Computed values

Experiment gives unstrained NiWO4 (P2/c) a volume of 10.65 Å³/atom (diffraction). SevenNet-l3i5 (machine-learned potential) gives wolframite nickel tungstate (-3% biaxial strain in the (100) plane) (remark: not the ground state) a mean atomic volume of 10.9 A^3/atom.
TM predicts that ScPtZn (I4mm) has a N(E) within ~0.2 eV of E<sub>F</sub> of 0.352 states/eV per atom and an average v<sub>F</sub> of 4.819 10⁵ m/s.
DFT-PBEsol gives NbW3CN3 (P3m1) a calculated band gap of 0.00 eV.
PET-OMAD-S (machine-learned potential) gives Hg<sub>8</sub>SSe<sub>7</sub> (P3m1, No. 156) a formation energy from the elements of -0.20 eV/atom.
DFT-r2SCAN predicts that InAg<sub>2</sub>BS<sub>4</sub> (I-4, No. 82) has a lowest zone-center optical phonon frequency (negative if imaginary) of 27.57 cm^-1, a κ<sub>l</sub>,avg (300 K) of 0.730 W/(m K), a lattice contribution to the thermal conductivity normal to the c axis at 300 K of 0.775 W/(m K), a κ<sub>L</sub>,c(300 K) of 0.639 W/(m K) and a mean κ<sub>lat</sub> of the monoisotopic crystal at T = 300 K of 0.735 W/(m K).
DFT-HSE06 gives MoTiSiGe3 (C2) a N(E) within ~0.2 eV of E<sub>F</sub> of 0.252 states/eV per atom, a G<sub>H</sub> of 107.1 GPa, a modulus of elasticity (Hill average) of 261.2 GPa, a Hill-averaged Poisson ratio of 0.220, a longitudinal wave velocity of the polycrystalline aggregate of 6.418 km/s and a transverse wave speed c<sub>T</sub> in a polycrystalline solid of 3.846 km/s.
DFT-HSE06 predicts that RhPt<sub>2</sub> (P-3m1, No. 164) has a mean atomic volume of 14.6 A^3/atom.
HISS predicts that SnMgS<sub>2</sub> (R-3m, No. 166) (at 2 GPa) has a calculated band gap of 0.40 eV.
rev-vdW-DF2 gives Sb<sub>2</sub>Te<sub>2</sub>SeS (P-1, No. 2) a formation energy from the elements of -0.12 eV/atom.
DFT-PBEsol gives TlLa<sub>3</sub>C (Pm-3m, No. 221) an incompressibility of 61 GPa.
vdW-DF-C09 predicts that Cu3Zn2Al (Cmmm) has a formation energy from the elements of -0.22 eV/atom.
As measured, SiO2 (phase not stated) has a band gap of 9.0 eV (300 K). DFT-HSE06 predicts that silica (I4<sub>1</sub>/amd, No. 141) has a calculated band gap of 8.36 eV.
DFT (LDA) gives SnHgAg<sub>2</sub>Se<sub>4</sub> (I-42m, No. 121) an incompressibility of 59 GPa.
rVV10 gives BiSb<sub>3</sub>STe<sub>5</sub> (Pm, No. 6) (+2.4% uniaxial strain along [001], other dimensions held) (remark: doubtful: differences from other cells or methods may come from unequal k-meshes, smearings or other settings) a lowest zone-center optical phonon frequency (negative if imaginary) of 30.67 cm^-1.
DFT-PBEsol gives SnGaNi (F-43m, No. 216) a C<sub>44</sub> of 42.93 GPa, a Hill-averaged Poisson ratio of 0.319, a longitudinal wave velocity of the polycrystalline aggregate of 4.484 km/s, a transverse wave speed c<sub>T</sub> in a polycrystalline solid of 2.314 km/s and a Debye temperature from elastic wave velocities of 299.6 K.
DFT-HSE06 predicts that PbIrV (F-43m, No. 216) has a lowest zone-center optical phonon frequency (negative if imaginary) of 174.2 cm^-1.
SCAN+rVV10 gives GaZnMg (I4mm, No. 107) a mean atomic volume of 17.2 A^3/atom.
DFT-r2SCAN gives Mg4ZnO5 (R-3m) (at 6 GPa) a mean atomic volume of 9.0 A^3/atom.
HSE12s predicts that IrCoTi<sub>2</sub>Zr<sub>2</sub>Si<sub>4</sub> (C222, No. 21) has a mean atomic volume of 15.7 A^3/atom.
DFT-r2SCAN gives SnCa<sub>3</sub>Se<sub>4</sub> (Pm-3m, No. 221) a mean atomic volume of 26.7 A^3/atom.
MS-PBEl gives LaRu2Sb2 (I4/mmm) a mean atomic volume of 21.8 A^3/atom.
DFT-r2SCAN predicts that TaMoW2 (Fm-3m) (on the lattice of TaNbW2) has a calculated band gap of 0.00 eV.
DFT-r2SCAN gives AlB3N4 (P-43m) (at 8 GPa) (remark: without LO-TO splitting) a highest optical phonon frequency at Γ of 1069 cm^-1.
DFT-PBEsol gives CuRhZrMg (F-43m, No. 216) a lowest zone-center optical phonon frequency (negative if imaginary) of 111.1 cm^-1, a λ<sub>ep</sub> of 0.710 and an average distance an electron travels between collisions at 300 K of 2.852 nm.
DFT-PBEsol gives Sr10MgCd (I4/mmm) a N(E) within ~0.4 eV of E<sub>F</sub> of 1.232 states/eV per atom, a G<sub>H</sub> of 8.38 GPa, a modulus of elasticity (Hill average) of 21.13 GPa, a C<sub>11</sub> of 24.63 GPa, a C<sub>12</sub> of 8.54 GPa and a C<sub>13</sub> of 12.17 GPa.
SOGGA11 predicts that ZrVSn (I4/mmm) has a formation energy from the elements of -0.43 eV/atom.
SevenNet-l3i5 (machine-learned potential) gives NiPt<sub>2</sub>Co (P2/m, No. 10) (+2.4% biaxial strain in the (001) plane, other dimensions held) an E<sub>strained</sub> − E<sub>unstrained</sub> of 24.73 meV per atom and an average in-plane stress (σ<sub>xx</sub> + σ<sub>yy</sub>)/2 (tensile > 0) of 11.31 GPa.
PET-OMAD-S (machine-learned potential) gives RhPt (P4/nmm) (remark: without LO-TO splitting) a highest optical phonon frequency at Γ of 240 cm^-1.
DFT-HSE06 predicts that SnAlMo<sub>4</sub>C<sub>2</sub> (P-6m2, No. 187) (remark: doubtful: it includes the strain energy of another functional's geometry) has a formation energy from the elements of -0.06 eV/atom.
r²SCAN+rVV10 predicts that HgMn<sub>2</sub>Mg<sub>3</sub>Se<sub>6</sub> (P3m1, No. 156) (remark: not the ground state) has a calculated band gap of 0.84 eV.
DFT-r2SCAN predicts that Zn<sub>3</sub>CdSe<sub>2</sub>Te<sub>2</sub> (Cm, No. 8) (remark: without LO-TO splitting) has a highest optical phonon frequency at Γ of 206 cm^-1.
DFT (LDA) gives HgSn<sub>2</sub>MgS<sub>4</sub> (P2/m, No. 10) (remark: doubtful: it includes the strain energy of another functional's geometry) a formation energy from the elements of -0.66 eV/atom.